DFT results

According to DFT-PBEsol, the sodium lanthanum selenide NaLaSe2 (space group P-3m1) (remark: without LO-TO splitting) has a highest-frequency Γ mode without LO–TO splitting of 201 cm⁻¹.
At the DFT (LDA) level, LiNa3I4 (space group I-42m) shows a me* of 0.34 m_e.
According to DFT-PBEsol, Cs2RbTlPd2S4 (space group Cm) (+1.12% shear strain between [001] and [010]) has a calculated E_gap of 1.15 eV.
According to PET-OMat-S (machine-learned potential), the platinum palladium silver silicide PtPdAgSi (space group P4mm) has a Voigt–Reuss–Hill shear modulus of 33.87 GPa, an E_VRH of 93.96 GPa, a second-order elastic constant C11 of 192.4 GPa, a second-order elastic constant C12 of 122.8 GPa, a second-order elastic constant C13 of 115.3 GPa and a second-order elastic constant C33 of 164.6 GPa.
At the DFT-PBEsol level, Al3BAs4 (space group Amm2) (on the lattice of Al3BP4) shows a calculated E_gap of 0.42 eV.
At the DFT-PBEsol level, ordered CdSn0.5Si0.5P2 (space group I-4) (+2.4% (110) biaxial strain, out-of-plane dimension fixed) (remark: without LO-TO splitting) shows a highest-frequency Γ mode without LO–TO splitting of 427 cm⁻¹.
According to DFT-PBEsol, ordered Hg0.2Cd0.8S0.2Te0.8 (space group R3m) has a volume of 32.2 Å3/atom.
According to WC, Ca2LaSc (space group P4mm) (on the lattice of Ca2LaY) has a calculated E_gap of 0.00 eV.
According to DFT (r2SCAN), C4SiTaTi2 (space group P3m1) has a near-Fermi-level density of states (DOS, window half-width ≈ 0.2 eV) of 0.331 states/eV per atom.
According to OFR2, NiTe2 (space group Pnnm) has a formation energy of -0.20 eV per atom. Experiment gives NiTe2 (P-3m1) a formation enthalpy of -21 kcal/mol (298 K).
According to DFT-PBEsol, WC-type vanadium mononitride (space group P-6m2) has a near-Fermi-level density of states (DOS, window half-width ≈ 0.4 eV) of 0.244 states/eV per atom, a Voigt–Reuss–Hill shear modulus of 279.7 GPa, an E_VRH of 667.6 GPa, a second-order elastic constant C11 of 668.8 GPa, a second-order elastic constant C12 of 207.7 GPa and a second-order elastic constant C13 of 145.4 GPa. Experimentally, VN (NaCl type, Fm-3m) has a shear modulus of 142 GPa and a Young's modulus of 357 GPa.
According to DFT-PBEsol, tin monotelluride (SnTe) (space group P6_3/mmc) has a volume of 39.0 Å3/atom. In the lab, SnTe (Fm-3m) shows a volume of 31.45 Å³/atom (diffraction).
According to HSEsol, GeN2Na2 (space group I4/mmm) (-0.75% (100) biaxial strain) has a volume of 15.8 Å3/atom.
At the hybrid DFT (HSE06) level, Tl2PtBr4Cl2 (space group I4/mmm) shows a calculated E_gap of 2.14 eV.
At the hybrid DFT (HSE06) level, Ti5WGa2 intermetallic (space group I4/mmm) (remark: without LO-TO splitting) shows a highest-frequency Γ mode without LO–TO splitting of 285 cm⁻¹.
According to DFT (LDA), chalcopyrite CuGaSe2 (space group I-42d) (at 1 GPa) has a calculated minimum direct energy gap of 0.203 eV. In the lab, CuGaSe2 (I-42d) at ambient pressure shows a band gap of 1.68 eV (bulk).